Simulation summary

Sc2In2GaN5 [No. 8], neutral N vacancy (site 2 of 5), 30-atom cell, from the pure elements
functional: r2SCAN meta-GGA
E_form: 2.92 eV

Ca2Mg4AsBi3 [No. 156], neutral Mg vacancy (site 1 of 4), 30-atom cell, from the pure elements
functional: PET-OMat-S+D3(BJ) (machine-learned potential)
E_form: 1.69 eV

(110) rock-salt stannous telluride surface, 9.1 Å film
functional: HSE06 hybrid DFT
electron affinity (EA): 3.77 eV
observed: SnTe (cubic, Fm-3m): electron affinity 4.5 eV (298 K)

Sn4S6TeSe [R3m]
functional: MACE-MPA-0+D3(BJ) (machine-learned potential)
ΔE_f: -0.47 eV/atom

Al4HfZrC5 [No. 8], Sn at the Al position (site 2 of 4), 1 in 12
functional: RPBE
mean density of states in a window of roughly ±0.4 eV centred on E_F: 0.100 states/eV per atom

TaMoN2 [No. 156], neutral interstitial H, 32-atom cell
functional: DFT (PBEsol)
max. displacement of host atoms: 0.075 Å

LiZnP [F-43m]
functional: DFT (PBE)
a: 5.747 Å
density: 3.614 g cm⁻³
average nearest-neighbor distance: 2.489 Å
mean P–neighbor distance (8 nearest neighbors): 2.489 Å
observed: a = 5.76 Å

TaW2Mo3 [No. 35]
functional: MACE-MPA-0 (machine-learned potential)
ΔE_f: -0.04 eV/atom

Cs2HfS3 [No. 11]
functional: HSE06@PBE
calculated minimum direct energy gap: 2.534 eV

ZrSnH3 [No. 63]
functional: PET-MAD-S 1.6 (machine-learned potential)
ΔE_f: -0.22 eV/atom

copper (Cu), (111) face, 8.4 Å film
functional: PBE+D3
mean density of states in a window of roughly ±0.2 eV centred on E_F: 0.333 states/eV per atom

L10 PdPt
functional: DFT (PBE)
remark: doubtful: it includes the strain energy of another functional's geometry
enthalpy of mixing ΔH_mix with respect to pure Fm-3m platinum and Fm-3m palladium: -20.25 meV/atom